{"compound": "ScTiRu6B", "space_group": "I-4m2", "method": "r2SCAN", "volume per atom [Å³ per atom]": 13.8}
{"compound": "HgCd3Se2Te2", "space_group": "R3m", "method": "MACE-MPA-0 (machine-learned potential)", "volume per atom [Å³ per atom]": 33.5}
{"compound": "NbV2P", "space_group": "Cmcm", "system": "-1% (001) biaxial strain", "method": "PBEsol", "volume per atom [Å³ per atom]": 13.6}
{"compound": "ordered PbS0.5Te0.5", "space_group": "Fddd", "system": "I-4m2 ordered phase", "method": "PET-OMat-S (machine-learned potential)", "volume per atom [Å³ per atom]": 31.5}
{"compound": "KFeP", "space_group": "P4/nmm", "system": "1.5 GPa", "method": "PBEsol", "volume per atom [Å³ per atom]": 21.9}
{"compound": "iron telluride (FeTe)", "space_group": "P63/mmc", "method": "OFR2", "volume per atom [Å³ per atom]": 17.9, "experiment": "volume = 17.67 Å³/atom (diffraction)"}
{"compound": "Ni4CuSn2Sb", "space_group": "I4/mmm", "method": "PBEsol", "volume per atom [Å³ per atom]": 16.1}
{"compound": "Cs6OSe2", "space_group": "P-3m1", "method": "MACE-MPA-0 (machine-learned potential)", "volume per atom [Å³ per atom]": 39.5}
{"compound": "Rh2Zn3Pt3", "space_group": "C222", "method": "PBEsol", "volume per atom [Å³ per atom]": 14.0}
{"compound": "Pt3O8", "space_group": "R-3", "system": "+1% (0001) biaxial strain", "method": "r2SCAN", "volume per atom [Å³ per atom]": 10.8}
{"compound": "strontium nitride chloride (Sr2NCl)", "space_group": "Fd-3m", "method": "r2SCAN", "volume per atom [Å³ per atom]": 22.9, "experiment": "Sr2NCl (R-3m): volume = 22.81 Å³/atom (diffraction)"}
{"compound": "Cr3Fe5", "space_group": "Cmmm", "method": "LDA", "remark": "doubtful", "volume per atom [Å³ per atom]": 10.1}
{"compound": "Na2NiO3", "space_group": "C2/m", "method": "MACE-MPA-0 (machine-learned potential)", "volume per atom [Å³ per atom]": 10.7}
{"compound": "AgZnSbSe2", "space_group": "P21/m", "method": "PBEsol", "volume per atom [Å³ per atom]": 24.5}
{"compound": "AgSnBi2Te4", "space_group": "P2/m", "system": "at 4 GPa", "method": "r2SCAN", "volume per atom [Å³ per atom]": 29.1}
{"compound": "Cu2SnTe3", "space_group": "Imm2", "system": "2 GPa", "method": "PBEsol", "volume per atom [Å³ per atom]": 27.0}